Computed values

ZnSr₂P₂ [Cmc2₁] / HSE06 hybrid DFT / calculated least direct gap 1.58 eV / calculated band gap with spin-orbit coupling 1.54 eV
Ba2La2NiW2O12 [R-3m] / HSE06 hybrid DFT / calculated least direct gap 4.10 eV / calculated band gap with spin-orbit coupling 4.04 eV
ordered In₀.₅Ga₀.₅S [I4/mcm] / HSE06 hybrid DFT / calculated least direct gap 0.58 eV / calculated band gap with spin-orbit coupling 0.45 eV / calculated least direct gap with spin-orbit coupling 0.56 eV
Li2MnSn3O8 [R-3m] / HSE06 hybrid DFT / calculated least direct gap 2.20 eV / calculated band gap with spin-orbit coupling 2.18 eV
GaBiTeO₆ [P312] / GW (G0W0 from r2SCAN) / calculated least direct gap 4.35 eV / quasiparticle weight at valence top 0.78 / quasiparticle weight at conduction bottom 0.82 / calculated band gap with spin-orbit coupling 3.66 eV / calculated least direct gap with spin-orbit coupling 3.68 eV [expt.: band gap = 3.49 eV (298 K, UV-vis diffuse reflectance)]
ZrNp₂Tl₃S₆ [C2/m] / HSE06 hybrid DFT / calculated least direct gap 0.37 eV
LiOH·H₂O [C2/m] / HSE06 hybrid DFT / calculated least direct gap 6.97 eV / calculated band gap with spin-orbit coupling 6.80 eV
TlCsGeOSe₂ [C2/m] / HSE06 hybrid DFT / calculated least direct gap 2.92 eV / calculated band gap with spin-orbit coupling 2.75 eV / calculated least direct gap with spin-orbit coupling 2.80 eV
C₁₅H₁₂ClNO₂ [C2] / HSE06 hybrid DFT / calculated least direct gap 4.77 eV / calculated band gap with spin-orbit coupling 4.70 eV
TiNpBa₂S₆ [Fm3̄m] / HSE06 hybrid DFT / calculated least direct gap 1.12 eV
PmNaFr₂Cl₆ [Fm3̄m] / r2SCAN+rVV10 (remark: 4f levels left out) / calculated least direct gap 5.48 eV / calculated band gap with spin-orbit coupling 5.41 eV / calculated least direct gap with spin-orbit coupling 5.41 eV
ScY₂Cs₃S₆ [C2/m] / HSE06 hybrid DFT / calculated least direct gap 3.27 eV / calculated band gap with spin-orbit coupling 2.86 eV
Hf₃K₂OF₁₂ [R3̄m] / r2SCAN meta-GGA / calculated least direct gap 7.13 eV / calculated band gap with spin-orbit coupling 7.09 eV
Nb₂TiO₇ [Cm] / GW (G0W0 from r2SCAN) / calculated least direct gap 2.84 eV / quasiparticle weight at valence top 0.69 / quasiparticle weight at conduction bottom 0.78 / calculated band gap with spin-orbit coupling 2.84 eV / calculated least direct gap with spin-orbit coupling 2.84 eV
K2PaTiTe4 [P2/m] / HSE06 hybrid DFT / calculated least direct gap 0.92 eV
ThBa₆O₈ [Fm3̄m] / HSE06 hybrid DFT / calculated least direct gap 4.09 eV / calculated band gap with spin-orbit coupling 3.86 eV / calculated least direct gap with spin-orbit coupling 3.86 eV
TiBr₃ [P1̄] / HSE06 hybrid DFT / calculated least direct gap 2.39 eV
Bi₂FrCl₇ [Cmmm] / HSE06 hybrid DFT / calculated least direct gap 2.88 eV / calculated band gap with spin-orbit coupling 1.96 eV / calculated least direct gap with spin-orbit coupling 2.05 eV
AmK₄F₁₀ [C2/m] / HSE06 hybrid DFT / calculated least direct gap 2.53 eV
HgSb₄Se₇ [P3̄m1] / r2SCAN+rVV10 / calculated least direct gap 0.15 eV / calculated band gap with spin-orbit coupling 0.07 eV
wollastonite (CaSiO3) [P-1] / GW (G0W0 from r2SCAN) / calculated least direct gap 8.24 eV / quasiparticle weight at valence top 0.80 / quasiparticle weight at conduction bottom 0.87
C₁₅H₁₅NO₃ [P2₁] / r2SCAN+rVV10 / calculated least direct gap 3.99 eV
Ba2PbOs3O12 [Cm] / HSE06 hybrid DFT / calculated least direct gap 0.58 eV
CuK₂Rb₃Sb₂ [R3̄m] / HSE06 hybrid DFT / calculated least direct gap 1.78 eV / calculated band gap with spin-orbit coupling 1.38 eV / calculated least direct gap with spin-orbit coupling 1.63 eV